Calculated properties

formula & symmetry & system & method & remark & result & experiment \\
\hline
GeHf2N4 & Pm & - & HSE06@PBE & - & calculated energy gap 2.41 eV & - \\
Bi2Te2S & R-3m & - & r2SCAN+rVV10 & without LO-TO splitting & highest phonon wavenumber at q = 0 (without LO–TO splitting) 202 cm⁻¹ & - \\
SnGeO3 & C2/m & +0.75% biaxial strain in the (001) plane & r2SCAN+D3(BJ) & - & maximum first-shell bond length around tin 2.139 Å & - \\
AsKNa₂O₄ & I4̄2m & - & SevenNet-l3i5 (machine-learned potential) & - & G_Hill 18.85 GPa; VRH Young's modulus 48.92 GPa; stiffness matrix element C11 90.36 GPa; stiffness matrix element C12 23.22 GPa; stiffness matrix element C13 32.69 GPa; stiffness matrix element C33 37.44 GPa & - \\
Cd₆SSe₄Te & P3m1 & - & DFT-PBE & doubtful & G_Hill 12.59 GPa; VRH Young's modulus 34.43 GPa; stiffness matrix element C11 60.33 GPa; stiffness matrix element C12 39.14 GPa; stiffness matrix element C13 30.26 GPa; stiffness matrix element C33 69.99 GPa & - \\
PbSe₂Zn & R3m & at 1.5 GPa & vdW-DF-cx & - & calculated energy gap 0.35 eV & - \\
BaPbHf2O6 & Pmm2 & - & PBEsol+U & - & electron band mass 0.92 m₀ & - \\
KLiN₂Sn & P4̄m2 & - & DFT-PBE & - & cell volume per atom 17.6 Å3/atom & - \\
Cs2PtCl3I3 & R3m & - & GW (G0W0@PBE) & - & calculated E_g (direct) 3.201 eV & - \\
WSeO6 & P21 & - & DFT-PBEsol & - & crystallographic density D_x 5.680 g cm⁻³; ⟨d_NN⟩ 1.731 Å; lattice parameter along the a axis 4.094 Å; b-axis length 7.341 Å; lattice constant c 6.979 Å; angle β between the conventional lattice vectors a and c 90.04 ° & - \\
2H-SiC & P63mc & -1.5% uniaxial strain along [0001], other dimensions held & DFT (LDA) & - & frequency of the lowest Γ-point optical mode (negative values denote imaginary frequencies) 263.7 cm⁻¹ & - \\
PbSe₈Ta₂Ti & Cm & (001) biaxial strain, ε = +1.6% & DFT-PBEsol & - & cell volume per atom 27.0 Å3/atom & - \\
BaO₃Si & Amm2 & - & RPBE & - & hole effective mass (harmonic mean over directions) 1.931 m₀ & - \\
CdSSeZn & Pmm2 & (100) biaxial strain, ε = +0.75% & MACE-MPA-0 (machine-learned potential) & without LO-TO splitting & highest phonon wavenumber at q = 0 (without LO–TO splitting) 248 cm⁻¹ & - \\
SnPtS4 & P2/m & at 2 GPa & HSE06@PBE & - & calculated energy gap 0.96 eV & - \\
Ga₂LaPd & Cmmm & -3% uniaxial strain parallel to [001] & DFT-PBE & - & D(E) averaged from about 0.2 eV below to about 0.2 eV above E_F 0.659 states/eV per atom; E_strain 5.852 meV/atom; σ_uniaxial (tensile > 0) -2.187 GPa & - \\
Ga3BIn & Pm-3m & - & MACE-MPA-0 (machine-learned potential) & - & stiffness matrix element C11 43.65 GPa; stiffness matrix element C12 53.64 GPa; stiffness matrix element C44 9.26 GPa & - \\
AlBe₃Bi₂P & P6̄m2 & at 2 GPa & SevenNet-0 (machine-learned potential) & - & cell volume per atom 19.4 Å3/atom & - \\
CoFe₃NiPt & P3m1 & (0001) biaxial strain, ε = -1.5% & DFT (LDA) & - & net spin moment 1.41 μB/atom & - \\
Mo₃S₅Se₃W & Cm & - & PBE+D3(BJ) & doubtful & electron band mass 0.55 m₀ & - \\
MgZr2O5 & Cmcm & - & SevenNet-l3i5 (machine-learned potential) & - & formation enthalpy -3.16 eV atom⁻¹ & - \\
CuO₂Zn & Ima2 & - & DFT (LDA) & - & net spin moment 0.04 μB/atom & - \\
Cd₄SSeTe₂ & Pm & at 1 GPa & MACE-MPA-0 (machine-learned potential) & without LO-TO splitting & highest phonon wavenumber at q = 0 (without LO–TO splitting) 240 cm⁻¹ & - \\
C₃PbSi₃Sn & Cm & - & DFT-PBEsol & - & D(E) averaged from about 0.2 eV below to about 0.2 eV above E_F 0.242 states/eV per atom & - \\
rock-salt CTi & Fm3̄m & at 3 GPa & PET-OMat-S (machine-learned potential) & without LO-TO splitting & highest phonon wavenumber at q = 0 (without LO–TO splitting) 480 cm⁻¹ & - \\
AsNbS₄ & I4̄ & in the SbNbS₄ lattice & r2SCAN+D3(BJ) & - & calculated energy gap 0.47 eV & - \\
WS2 & - & sheet, +1% biaxial strain in its plane & DFT-PBEsol & - & ionisation energy 5.78 eV & - \\
WC-type NNb & - & -2.4% biaxial strain in (101̄0), no Poisson relaxation & DFT-PBE & - & ⟨d_NN⟩ 2.192 Å; shortest Nb–neighbor distance in the first coordination shell 2.192 Å; maximum first-shell bond length around niobium 2.207 Å & - \\
GeS₄Sn₃ & Cm & - & DFT (r2SCAN) & - & calculated E_g (direct) 1.210 eV & Ge0.25Sn0.75S (Pnma): smallest direct gap = 1.31 eV (nanostructure, diffuse reflectance) \\
cotunnite F₂Sr & - & - & PBE0@PBE & - & calculated energy gap 9.89 eV & - \\
AlLa₂O₆Y & P4/mmm & - & PET-OMat-S (machine-learned potential) & without LO-TO splitting & highest phonon wavenumber at q = 0 (without LO–TO splitting) 820 cm⁻¹ & - \\
PtS & P4₂/mmc & (001) biaxial strain, ε = -0.75% & DFT-PBE & without LO-TO splitting & highest phonon wavenumber at q = 0 (without LO–TO splitting) 454 cm⁻¹ & - \\